DFT results

DFT-r2SCAN predicts that neutral interstitial Cr in Cr2ThSi2 (I4/mmm) (relative to the pure elements, supercell of 25 atoms) (remark: doubtful: it includes the strain energy of another functional's geometry) has an E_f of 5.6 eV.

DFT-PBEsol predicts that the (100) PtIrO4 surface (P-421m) (slab thickness = 4.6 Å) has a work function φ of 6.6 eV.

HSE06@PBE predicts that a slab cut parallel to the (11-20) plane of GaAlSbBi (thickness t ≈ 9 Å (ordered-cell indices)) has a calculated lowest direct bandgap of 1.187 eV.

rev-vdW-DF2 gives a two-dimensional structure of GeTe3S (Cm) (number of layers: 2) a mean nearest-neighbour distance of 2.720 Å, a height difference Δz between the highest and lowest atoms of 20.46 Å and an average interlayer spacing of 11.38 Å.

DFT (LDA) gives a two-dimensional structure of α-platinum(IV) oxide (P63mc) (number of layers: 3) (remark: doubtful) an electron affinity of 5.9 eV.

SevenNet-0 (machine-learned potential) gives Sc2AlGaO6 (R3) an average volume per atom of 11 Å³ per atom.

vdW-DF2 gives Co2LaB2 (I4/mmm) a calculated VBM–CBM gap of 0.0 eV. Experiment gives it a band gap of 0 eV (metallic, no gap).

optB88-vdW predicts that C incorporated on the N sublattice in TiHfN2 (P-3m1) (25% C substitution) has a density of electronic states g(E) within roughly 0.4 eV on either side of the Fermi level of 0.312 states/eV per atom.

DFT-HSE06 gives NbTaN2 (Imm2) a calculated lowest direct bandgap of 1.162 eV.

DFT-PBEsol gives PtKRbCl6 (F-43m) an average electron effective mass of 0.66 mₑ.

PBE+U predicts that Zn incorporated on the In sublattice (3-fold site) in InGaO3 (R3) (25% Zn substitution) has a total magnetic moment per cell of 1 μ_B and a max. atomic spin moment m_s of 0.129 μ_B.

DFT (LDA) predicts that the (100) In2SeS surface (Pmn21) (slab thickness = 4.0 Å) has an ionization potential of 5.7 eV.